Computed values

crystal	space group	system	lab value	method	remark	result
Ru2WN3	P3m1, no. 156	-	-	DFT-PBEsol	-	a-axis length 2.812 Å; length of lattice vector c 19.20 Å
PtPdSi	I-4m2, no. 119	neutral Pd-on-Pt antisite (PdPt), 24-atom cell	-	DFT-r2SCAN	-	near-Fermi-level density of states (DOS, window half-width ≈ 0.4 eV) 0.403 states/eV per atom
LiMnPO4	I-4, no. 82	substitutional Cu on the Mn site (CuMn), 1 in 5	-	vdW-DF-cx	doubtful: it includes the strain energy of another functional's geometry	substitutional energy 2.16 eV
ordered Mg0.4Cd0.2Hg0.4S	I-4m2, no. 119	-	-	HSEsol	-	calculated min. direct gap 1.916 eV
ordered Hf0.25Zr0.75SiS	I4mm, no. 107	substitutional Se on the S site (SeS) (next to 5 Zr), 1 in 8	-	DFT (LDA)	doubtful: it includes the strain energy of another functional's geometry	substitutional energy 0.79 eV
YAuGe	P6_3mc, no. 186	(11-20) face, 6.6 Å film	-	DFT-PBEsol	-	specific surface energy 1.46 J/m²
ordered Ge1.5Si1.5N4	Pm, no. 6	neutral missing Ge atom (VGe) (site 2 of 3), 28-atom cell	-	DFT (LDA)	doubtful: the moment doesn't fit the electron count, so bands are partly filled on this k-mesh	total spin magnetic moment of the cell 2.978 Bohr magnetons; max. atomic spin moment ms 0.588 Bohr magnetons
TiWAl6	C2/m, no. 12	-	-	DFT-PBEsol	-	near-Fermi-level density of states (DOS, window half-width ≈ 0.4 eV) 0.300 states/eV per atom
ZrSeTe	P3m1	sheet, 2 layers	-	DFT-r2SCAN	-	near-Fermi-level density of states (DOS, window half-width ≈ 0.2 eV) 0.187 states/eV per atom
CaMgRb2F6	Fm-3m, no. 225	-	-	PBE+D3	-	GH 34.49 GPa; polycrystalline Young's modulus (Hill) 85.94 GPa; highest Gamma-point phonon wavenumber of the calculated cell 454.0 cm^-1; Poisson's ratio (Hill) 0.246; vL (polycrystal) 5.309 km/s; S-wave velocity of the polycrystalline material 3.083 km/s
NbPt2	Immm	(110) surface, 9.1 Å film	-	DFT-PBEsol	-	specific surface energy 2.24 J/m²
RuNiGe4	R-3m, no. 166	(11-20) face, 8.1 Å film	-	DFT-r2SCAN	-	E_vac − EF 4.62 eV
Ti2Cr6CN3	C2, no. 5	-	-	SCAN	doubtful: it includes the strain energy of another functional's geometry	heat of formation -0.47 eV atom⁻¹
CsHg2	Fd-3m, no. 227	-	-	DFT-r2SCAN	doubtful	near-Fermi-level density of states (DOS, window half-width ≈ 0.4 eV) 0.723 states/eV per atom
Ge2Si	P3m1, no. 156	neutral missing Ge atom (VGe) (site 7 of 8), 48-atom cell	-	DFT-PBEsol	doubtful	total spin magnetic moment of the cell 0.222 Bohr magnetons; max. atomic spin moment ms 0.045 Bohr magnetons
Al2NP	R3m, no. 160	substitutional Ge on the P site (GeP), under -1.5% of biaxial strain in the (0001) plane (on the ordered crystal's own axes), 1 in 7	-	DFT-r2SCAN	-	calculated widest gap in the density of states around EF 0.345 eV; calculated HOMO-LUMO gap 0.000 eV
GaScO3	R-3, no. 148	-	-	DFT-PBEsol	-	incompressibility 201 GPa
Fe5Co2Pd3	P4/mmm, no. 123	-	-	PW91	-	near-Fermi-level density of states (DOS, window half-width ≈ 0.4 eV) 0.804 states/eV per atom; spin polarization ratio near the Fermi energy -64.53 %; max. atomic spin moment ms 3.107 Bohr magnetons
ordered CdSe0.5Te0.5	P3m1, no. 156	-	-	DFT-PBE	-	calculated widest gap in the density of states around EF 0.226 eV; calculated HOMO-LUMO gap 0.226 eV
TaZrTe4	P2/m, no. 10	-	-	PET-OMat-S (machine-learned potential)	doubtful: it includes the strain energy of another functional's geometry	heat of formation -0.58 eV atom⁻¹
InP	-	(110) face, 6.3 Å film	electron affinity = 4.38 eV (single crystal, (110) face, photoelectric threshold minus gap)	DFT (LDA)	-	CBM depth below vacuum 4.80 eV
Cu2InAlSe4	I-4	neutral Al interstitial, 32-atom cell, from the pure elements	-	PET-MAD-S 1.6 (machine-learned potential)	-	energy of formation 2.54 eV
MgZn2O3	P3m1, no. 156	substitutional Ga on the Zn site (GaZn) (site 2 of 4), 1 in 12	MgZn2O3 (alloy, P63mc): band gap = 3.99 eV (film, optical transmission)	PBE+U	-	calculated widest gap in the density of states around EF 1.765 eV; calculated HOMO-LUMO gap 0.000 eV
ordered Sc0.5Al0.5N	P4/mmm, no. 123	(110) face, 8.6 Å film	-	HSEsol	-	E_vac − E_VBM 4.31 eV
ordered GeS0.5Se0.5	P2_1/m, no. 11	free-standing 2D crystal, 3 layers	-	PBE0@PBE	-	CBM depth below vacuum 3.07 eV
ZnSO4	I-4, no. 82	(100) face, 10.0 Å film	-	DFT-PBEsol	doubtful: it includes the strain energy of another functional's geometry	specific surface energy 0.38 J/m²
YInTeSe	R3m	(11-20) surface, 8.4 Å film	-	MACE-MPA-0 (machine-learned potential)	-	specific surface energy 0.48 J/m²
ordered Sn0.5Si0.5C	P3m1, no. 156	substitutional Al on the Sn site (AlSn) (site 1 of 3), 1 in 9	-	mBJ	-	calculated widest gap in the density of states around EF 1.523 eV; calculated HOMO-LUMO gap 0.000 eV
ordered Ca0.5Sr0.5O2	I422, no. 97	(100) face, 4.9 Å film	-	DFT-PBE	-	E_vac − E_VBM 4.02 eV
In2AlP2As	P3m1, no. 156	(11-20) face, 4.2 Å film	-	RPBE	-	CBM depth below vacuum 3.28 eV
NbWS3Se	Cm, no. 8	free-standing 2D crystal, 2 layers	-	PBE+D3(BJ)	-	average nearest-neighbor distance 2.440 Å; thickness between the outermost atoms 9.387 Å; average layer spacing d_avg 5.999 Å
W4Mo3	I4/mmm, no. 139	-	-	DFT-PBEsol	-	mean atomic volume 15.5 A^3/atom